{"formula": "ordered Al₀.₂₅Ga₀.₇₅P", "sg": "P3m1", "case": "[0001]–[11̄00] shear strain: +3.6%", "xc": "r2SCAN0", "computed smallest valence-to-conduction band gap at the same k-point [eV]": 3.169}
{"formula": "MgGaInO₄", "sg": "R3m", "xc": "PBEsol+D3(BJ)", "computed smallest valence-to-conduction band gap at the same k-point [eV]": 2.204}
{"formula": "ordered AuAlSe₁.₅Te₀.₅", "sg": "C2", "case": "external pressure of 6 GPa", "xc": "DD-r2SCANH", "computed smallest valence-to-conduction band gap at the same k-point [eV]": 2.342}
{"formula": "HfNa₂Cs₂Te₄", "sg": "C222", "xc": "DFT (PBEsol)", "computed smallest valence-to-conduction band gap at the same k-point [eV]": 1.979}
{"formula": "TlHfS2Cl", "sg": "P21/m", "case": "+3% uniaxial strain along [010]", "xc": "GW (G0W0 from HSE06)", "computed smallest valence-to-conduction band gap at the same k-point [eV]": 2.754}
{"formula": "GeSnO₃", "sg": "R3̄c", "xc": "hybrid DFT (HSE06)", "computed smallest valence-to-conduction band gap at the same k-point [eV]": 3.550}
{"formula": "ordered Rb₂S₀.₅Se₀.₅", "sg": "P4/mmm", "case": "(001) biaxial strain, ε = +1%", "xc": "vdW-DF-cx", "computed smallest valence-to-conduction band gap at the same k-point [eV]": 1.975}
{"formula": "AlBP₂", "sg": "Pmn2₁", "case": "+2.4% strain along the [001] axis, no transverse cell relaxation", "xc": "DFT (r2SCAN)", "computed smallest valence-to-conduction band gap at the same k-point [eV]": 0.993}
{"formula": "indium monoxide", "sg": "I4/mmm", "case": "(001) biaxial strain, ε = +1%", "xc": "DFT (r2SCAN)", "computed smallest valence-to-conduction band gap at the same k-point [eV]": 0.899}
{"formula": "CdMg₅S₆", "sg": "C2/m", "xc": "r2SCAN0", "computed smallest valence-to-conduction band gap at the same k-point [eV]": 4.174}
{"formula": "AlB2PAs2", "sg": "Imm2", "case": "+3.6% uniaxial strain along [010]", "xc": "DFT (PBEsol)", "computed smallest valence-to-conduction band gap at the same k-point [eV]": 0.837}
{"formula": "ordered AlP₀.₄As₀.₄Sb₀.₂", "sg": "R3m", "xc": "PBE0", "computed smallest valence-to-conduction band gap at the same k-point [eV]": 2.161}
{"formula": "boron phosphide", "sg": "P6̄m2", "case": "-3% [11̄00] uniaxial strain", "expt.": "BP (F-43m): smallest direct gap 4.25 eV (film, photo- and electroreflectance)", "xc": "DFT-LDA", "computed smallest valence-to-conduction band gap at the same k-point [eV]": 0.641}
{"formula": "Sr2BiI", "sg": "R-3m", "case": "on the lattice of Ca2BiI", "xc": "GW (G0W0 from r2SCAN)", "computed smallest valence-to-conduction band gap at the same k-point [eV]": 1.794}
{"formula": "BiMgSrH", "sg": "P4/nmm", "xc": "hybrid DFT (HSE06)", "computed smallest valence-to-conduction band gap at the same k-point [eV]": 1.453, "direction-averaged hole mass mh (harmonic mean) [m_0]": 0.256, "Hill-averaged shear modulus GH [GPa]": 24.30, "isotropic Young's modulus in the Voigt–Reuss–Hill (VRH) scheme [GPa]": 59.11, "elastic modulus C11 [GPa]": 82.95, "elastic modulus C12 [GPa]": 14.20}
{"formula": "cinnabar (mercury sulfide)", "sg": "P3₂21", "case": "[0001]–[11̄00] shear strain: +2.25%", "expt.": "unstrained HgS (P3121): band gap 2.1 eV (red form)", "xc": "MN15-L", "computed smallest valence-to-conduction band gap at the same k-point [eV]": 2.266}
{"formula": "InIrZrMg", "sg": "F4̄3m", "xc": "DFT (PBEsol)", "computed smallest valence-to-conduction band gap at the same k-point [eV]": 1.302}
{"formula": "CuLa₂SbS₅", "sg": "Ima2", "expt.": "band gap 2.06 eV", "xc": "DFT-LDA", "computed smallest valence-to-conduction band gap at the same k-point [eV]": 1.602}
{"formula": "LaLuO3", "sg": "Pnma", "case": "-1% biaxial strain in the (001) plane", "expt.": "LaLuO3 (Pnma): optical gap 5.6 eV (at an unstated temperature, on a single crystal)", "xc": "DFT (r2SCAN)", "computed smallest valence-to-conduction band gap at the same k-point [eV]": 4.593}
{"formula": "ordered In₀.₂Ga₀.₄Al₀.₄As", "sg": "I4̄m2", "xc": "MS-B86bl", "computed smallest valence-to-conduction band gap at the same k-point [eV]": 0.778}
{"formula": "V₂SnSrO₈", "sg": "P3̄m1", "xc": "rSCAN", "computed smallest valence-to-conduction band gap at the same k-point [eV]": 3.770}
{"formula": "Ga2Al4P3As3", "sg": "P3m1", "xc": "r2SCAN+D4", "computed smallest valence-to-conduction band gap at the same k-point [eV]": 1.836}
{"formula": "RhGaLi₂O₄", "sg": "P2/m", "xc": "r2SCAN+D3(BJ)-ATM", "computed smallest valence-to-conduction band gap at the same k-point [eV]": 1.949}
{"formula": "ZnCaBaAs₂", "sg": "Cmc2₁", "xc": "DFT (r2SCAN)", "computed smallest valence-to-conduction band gap at the same k-point [eV]": 0.985}